Simulation summary

Within DFT (PBEsol), GeHfO4 (space group P-42_1m, #113) is found to have a Θ_D (elastic) of 568.7 K. Mn9InGa2 intermetallic (space group P-62m, #189) (biaxially strained by -1% in the (0001) plane) was studied in SCAN (remark: doubtful), where its density of states within about 0.4 eV of the Fermi energy equals 0.794 states/eV per atom, its spin polarization near the Fermi level equals -12.75 % and its largest local spin magnetic moment μ_spin equals 2.737 μB. CaNa4Te2Cl2 (space group I4/mmm, #139) was studied in SevenNet-l3i5 (machine-learned potential), where its lowest q = 0 optical phonon frequency ν_opt (minus sign if imaginary) equals -33.54 cm⁻¹. fcc metallic lithium was studied in r2SCAN meta-GGA, where its average volume per atom equals 20 A^3/atom. As measured, it has a volume of 21.35 Å³/atom (diffraction). thulium cobalt antimonide (Tm5Co2Sb) (space group I4/mcm, #140) was studied in DFT (PBE), where its formation energy from the elements equals -0.4 eV atom⁻¹. Within PET-OMAD-S+D3(BJ) (machine-learned potential), cesium hexaiodostannate(IV) (space group Fm-3m, #225) (uniaxially strained by +2% along [001]) (remark: without LO-TO splitting) is found to have a highest-frequency Γ mode without LO–TO splitting of 168 cm⁻¹. Within rev-vdW-DF2, MnNiP (space group P-62m) is found to have a net magnetic moment μ of 0.8 μ_B/atom. cadmium mercury sulfide (Cd2HgS3) (space group I-4m2, #119) was studied in PET-OMat-S+D3(BJ) (machine-learned potential), where its average volume per atom equals 25 A^3/atom. Within DFT (PBEsol), perovskite-type RbNbO3 (space group Amm2) (+1.2% uniaxial strain along [001]) is found to have a static relative permittivity of 70. Experimentally, unstrained RbNbO3 (Amm2) has a static permittivity of 76 (powder, 200 K, dielectric measurement). Within DFT (PBE), ordered Hf0.5Ti0.5O2 (space group I-4m2, #119) (biaxially strained by -2.4% in the (001) plane) is found to have an average volume per atom of 13 A^3/atom. TlInNSb (space group P3m1, #156) was studied in PBE+D3(BJ), where its calculated energy gap equals 0.0 eV. Within PW91, sodium niobium oxide (space group R3m, #160) is found to have a calculated minimum direct energy gap of 3.197 eV. When NaNbO3 (Pbcm) is measured, the smallest direct gap is 4.45 eV (295 K, spectroscopic ellipsometry). hafnium titanium vanadium nitride (HfTiVN3) (space group P3m1, #156) was studied in AM05, where its density of states within about 0.2 eV of the Fermi energy equals 0.474 states/eV per atom. Within DFT (PBE), bcc tantalum metal is found to have an average volume per atom of 18 A^3/atom. In the lab, it shows a volume of 18.06 Å³/atom (diffraction). Within DFT (PBEsol), Sn2GeSeTe2 (space group P-3m1) (+1.6% biaxial strain in the (0001) plane) is found to have a relative change in the (0001) interplanar spacing of -2.139 %. Within SevenNet-l3i5 (machine-learned potential), Be2C (space group Fm-3m) (+2.4% biaxial strain in the (110) plane) is found to have an average volume per atom of 7 A^3/atom. When unstrained Be2C (Fm-3m) is measured, the volume is 6.77 Å³/atom (diffraction). trimagnesium diphosphide (space group Pn-3m, #224) (biaxially strained by -1.5% in the (111) plane) was studied in DFT (PBE) (remark: without LO-TO splitting), where its highest-frequency Γ mode without LO–TO splitting equals 389 cm⁻¹. Fe2PtPd intermetallic (space group Cmmm, #65) (2 GPa) was studied in LDA (VWN), where its density of states within about 0.2 eV of the Fermi energy equals 0.673 states/eV per atom, its average v_F equals 4.194 10⁵ m/s, its spin polarization near the Fermi level equals -41.07 % and its largest local spin magnetic moment μ_spin equals 2.822 μB. cobalt platinum silicide (CoPt3Si4) (space group Pm, #6) was studied in r2SCAN meta-GGA, where its density of states within about 0.2 eV of the Fermi energy equals 0.261 states/eV per atom. Within rev-vdW-DF2, Al2NP (space group P-6m2, #187) is found to have a conduction-band effective mass of 0.16 m0. Within HSE06@PBE, anti-CdCl2-type cesium monoxide (biaxially strained by -2.4% in the (0001) plane) is found to have a calculated energy gap of 2.4 eV. Measurements on unstrained Cs2O (R-3m) find a band gap of 2.0 eV (approximate). Zr6CN5 (space group P2/m, #10) (uniaxially strained by +1.2% along [100]) was studied in r2SCAN meta-GGA, where its average volume per atom equals 12 A^3/atom. YLuSi2O7 (space group C2/c, #15) was studied in mBJ, where its calculated energy gap equals 7.1 eV. Within DFT (PBE), a sheet of MoWS4 is found to have an IP of 5.8 eV. rutile WO2 (space group P42/mnm) was studied in DFT (PBEsol), where its average volume per atom equals 11 A^3/atom. In experiments on WO2 (P21/c), the volume is 11.09 Å³/atom (diffraction). Within DFT (PBE), ordered Cd0.5Zn0.5Te (space group P-4m2, #115) is found to have an a of 4.511 Å, a length of lattice vector c of 6.444 Å, a D_calc of 5.483 g/cc and a nearest-neighbor distance averaged over all atoms of 2.736 Å. Within DFT (PBE), a sheet of BiInSe3 is found to have a lowest q = 0 optical phonon frequency ν_opt (minus sign if imaginary) of 26.04 cm⁻¹. Ge6SeTe5 (space group Cm, #8) (biaxially strained by +2% in the (001) plane) was studied in r2SCAN meta-GGA, where its direction-averaged hole mass m_h (harmonic mean) equals 0.232 m0, its strain energy E_s equals 3.286 meV atom⁻¹ and its average in-plane stress (σ_xx + σ_yy)/2 (tensile > 0) equals 1.016 GPa. delafossite copper indium oxide (space group R-3m, #166) (uniaxially strained by -1% along [0001]) was studied in DFT (PBE), where its a equals 3.374 Å, its length of lattice vector c equals 17.34 Å, its D_calc equals 6.129 g/cc, its nearest-neighbor distance averaged over all atoms equals 1.934 Å, its shortest Cu–X distance (X in the first shell) equals 1.842 Å and its longest Cu–neighbour distance in the first coordination sphere equals 1.842 Å. In experiments on unstrained CuInO2 (delafossite, R-3m), a = 3.292, c = 17.388 Å. LiSbOSe (space group R3m, #160) was studied in vdW-DF-C09, where its direction-averaged hole mass m_h (harmonic mean) equals 0.632 m0. tin tungsten selenide (SnWSe4) (space group P2/m, #10) was studied in rev-vdW-DF2, where its average volume per atom equals 24 A^3/atom. Within DFT (PBE), HfZrN2 (space group P-6m2) (-0.8% biaxial strain in the (0001) plane) (remark: doubtful) is found to have an average v_F of 4.903 10⁵ m/s.